{"formula": "In3PAsSb", "sg": "#44", "xc": "revPBE+D3(BJ)", "cell volume per atom [Å^3/atom]": 29.5}
{"formula": "CuPt-ordered In0.5Al0.5P", "xc": "GFN1-xTB (tight binding)", "cell volume per atom [Å^3/atom]": 23.8}
{"formula": "2H-WSe2", "sg": "P63/mmc", "case": "-3% biaxial strain in the (0001) plane", "experiment": "unstrained WSe2 (P63/mmc): volume = 20.15 Å³/atom (diffraction)", "xc": "MACE-MPA-0+D3(BJ) (machine-learned potential)", "cell volume per atom [Å^3/atom]": 19.7}
{"formula": "HgPbBi2", "sg": "P4/mmm", "xc": "PET-OMat-S (machine-learned potential)", "cell volume per atom [Å^3/atom]": 30.3}
{"formula": "YScGa2O6", "sg": "P21/c", "case": "-3% biaxial strain in the (001) plane", "xc": "PBEsol", "cell volume per atom [Å^3/atom]": 11.4}
{"formula": "K2Sr3La2O7", "sg": "Immm", "case": "+1.2% uniaxial strain along [100]", "xc": "PET-OMAD-S (machine-learned potential)", "cell volume per atom [Å^3/atom]": 18.3}
{"formula": "Cs3MgBr5", "sg": "I4/mcm", "xc": "LDA", "cell volume per atom [Å^3/atom]": 36.0}
{"formula": "Ca2SnSb", "sg": "#38", "case": "+1.6% (010) biaxial strain", "xc": "MACE-MPA-0 (machine-learned potential)", "cell volume per atom [Å^3/atom]": 30.7}
{"formula": "RuCuAl4", "sg": "#123", "case": "+1% (001) biaxial strain", "xc": "MACE-MPA-0 (machine-learned potential)", "cell volume per atom [Å^3/atom]": 16.9}
{"formula": "Ta3MoSe8", "sg": "Immm", "case": "at 20 GPa", "xc": "PBEsol", "cell volume per atom [Å^3/atom]": 19.2}
{"formula": "Ba2ZrPbO6", "sg": "#87", "case": "+1.6% (001) biaxial strain", "xc": "r2SCAN", "cell volume per atom [Å^3/atom]": 15.6}
{"formula": "Sc3InN4", "sg": "R-3m", "case": "+1.6% biaxial strain in the (0001) plane", "xc": "PBE", "cell volume per atom [Å^3/atom]": 12.2}
{"formula": "AlB2N2P", "sg": "#156", "xc": "r²SCAN+D3(BJ)", "cell volume per atom [Å^3/atom]": 9.1}
{"formula": "In3AlP2As2", "sg": "Pmm2", "case": "Pmm2 order", "xc": "PBEsol", "cell volume per atom [Å^3/atom]": 25.3}
{"formula": "SrSe2", "sg": "#140", "xc": "PBEsol", "cell volume per atom [Å^3/atom]": 26.7}
{"formula": "MnTe", "sg": "Cmc21", "experiment": "MnTe (P63/mmc): volume = 25.70 Å³/atom (300 K, diffraction)", "xc": "PBEsol", "cell volume per atom [Å^3/atom]": 28.9}
{"formula": "gallium nitride (GaN)", "sg": "#42", "experiment": "GaN (P63mc): volume = 11.52 Å³/atom (diffraction)", "xc": "r²SCAN+rVV10", "cell volume per atom [Å^3/atom]": 13.0}
{"formula": "bronze-phase titanium dioxide", "case": "uniaxial [010] strain of +0.75%", "experiment": "unstrained TiO2 (P42/mnm): volume = 10.41 Å³/atom (diffraction)", "xc": "PBEsol", "cell volume per atom [Å^3/atom]": 11.9}
{"formula": "Hf3SnSe8", "sg": "#164", "case": "+1.6% (0001) biaxial strain", "xc": "r²SCAN+D3(BJ)-ATM", "cell volume per atom [Å^3/atom]": 26.4}
{"formula": "1T-hafnium disulfide", "sg": "#164", "case": "uniaxial [11-20] strain of +2%", "xc": "LDA", "cell volume per atom [Å^3/atom]": 20.9}
{"formula": "TiNbB4", "sg": "P6/mmm", "xc": "LAK", "cell volume per atom [Å^3/atom]": 9.1}
{"formula": "CsHgBr3", "sg": "#221", "experiment": "volume = 38.42 Å³/atom (diffraction)", "xc": "PBEsol", "cell volume per atom [Å^3/atom]": 34.1}
{"formula": "tin antimonide (SnSb)", "sg": "#191", "case": "at 1.5 gigapascals", "experiment": "SnSb (Fm-3m) at ambient pressure: volume = 28.79 Å³/atom (diffraction)", "xc": "LDA", "cell volume per atom [Å^3/atom]": 26.2}
{"formula": "Ba2ZrTiO6", "sg": "#225", "case": "uniaxial [110] strain of +0.5%", "xc": "r2SCAN", "cell volume per atom [Å^3/atom]": 13.8}
{"formula": "scandium niobate (ScNbO4)", "sg": "#65", "xc": "PBEsol", "cell volume per atom [Å^3/atom]": 11.7}
{"formula": "NiW3", "sg": "Fm-3m", "xc": "PBE", "cell volume per atom [Å^3/atom]": 15.1}
{"formula": "Sb5AsSe3Te3", "sg": "#156", "xc": "LDA", "cell volume per atom [Å^3/atom]": 27.7}
{"formula": "SnGeO4", "sg": "P321", "case": "at 1 GPa", "xc": "PET-OMAD-S (machine-learned potential)", "cell volume per atom [Å^3/atom]": 19.8}
{"formula": "MnCo3", "sg": "P-6m2", "xc": "PBEsol", "remark": "doubtful", "cell volume per atom [Å^3/atom]": 10.1}
{"formula": "InGaO3", "sg": "#12", "experiment": "InGaO3 (P63/mmc): volume = 11.42 Å³/atom (diffraction)", "xc": "MACE-MPA-0 (machine-learned potential)", "cell volume per atom [Å^3/atom]": 12.0}
{"formula": "ordered WSe1.5S0.5", "sg": "#8", "xc": "PBE+D3(BJ)", "cell volume per atom [Å^3/atom]": 19.3}
{"formula": "BaZnSe2", "sg": "#166", "case": "at 6 gigapascals", "xc": "PBE", "cell volume per atom [Å^3/atom]": 24.7}